Calculated properties

Within LDA, NaYS2 (R-3m) is found to have a cell volume per atom of 21.2 Å³ per atom. In the lab, it shows a volume of 22.49 Å³/atom (302 K, diffraction). Within PBEsol, AlWCN (P3m1) is found to have a cell volume per atom of 11.7 Å³ per atom. Within PBEsol, In3AlN4 (P3m1) is found to have a cell volume per atom of 14.2 Å³ per atom. Ga2AlAs3 (I-4m2) (+1.5% uniaxial strain along [100]) was studied in r2SCAN, where its cell volume per atom equals 23.0 Å³ per atom. NiAs-type ScTe (P63/mmc) (-1.2% uniaxial strain along [0001]) was studied in MACE-MPA-0 (machine-learned potential), where its cell volume per atom equals 25.6 Å³ per atom. Within PBEsol, Li4HI3 (Pm-3m) is found to have a cell volume per atom of 23.2 Å³ per atom. AgMo3 (P4/mmm) was studied in PBE, where its cell volume per atom equals 16.3 Å³ per atom. NbMo (Pm-3m) was studied in LDA, where its cell volume per atom equals 15.9 Å³ per atom. Within SevenNet-l3i5 (machine-learned potential), GaBP2 (P3m1) ((0001)-plane biaxial strain: -2%) is found to have a cell volume per atom of 15.4 Å³ per atom. Within LDA, C54 TiSi2 is found to have a cell volume per atom of 13.5 Å³ per atom. In the lab, it shows a volume of 14.14 Å³/atom (diffraction). beta′-CuZn (under 8 GPa) was studied in RPBE, where its cell volume per atom equals 12.7 Å³ per atom. In the lab, CuZn (Pm-3m) at ambient pressure shows a volume of 12.77 Å³/atom (diffraction). Within PBEsol, YScInN3 (P3m1) is found to have a cell volume per atom of 12.7 Å³ per atom.